First-principles data

[rVV10] Sn2ZnNa2S6 (Fdd2): computed smallest direct band-gap energy Eg,dir = 1.47 eV; vs observed: band gap 2.71 eV (orthorhombic)
[B3LYP] Al2CuO4 spinel: computed smallest direct band-gap energy Eg,dir = 2.73 eV
[r²SCAN0] Tl6SI4 (P4/mnc): computed smallest direct band-gap energy Eg,dir = 3.08 eV; vs observed: band gap 2.04 eV (direct)
[an optimally tuned hybrid with spin-orbit coupling] crocoite (CrPbO4), structure relaxed at the r²SCAN level: computed smallest direct band-gap energy Eg,dir = 3.15 eV; vs observed: band gap 2.3 eV (monazite, monoclinic P21/n, optical absorption)
[PBEsol] tetragonal Zn3P2: computed smallest direct band-gap energy Eg,dir = 0.24 eV; vs observed: band gap 1.5 eV (300 K, direct)
[HSE06+D3] BaCuTeF (P4/nmm): computed smallest direct band-gap energy Eg,dir = 1.88 eV; vs observed: band gap 2.3 eV (P4/nmm, 298 K, bulk)
[HSE06] Tl2O3 (Ia-3): computed smallest direct band-gap energy Eg,dir = 0.29 eV; vs observed: band gap 1.4 eV (degenerate n-type)
[r²SCAN, corrected for spin-orbit coupling] Cu2CsI3 (Cmcm): computed smallest direct band-gap energy Eg,dir = 2.30 eV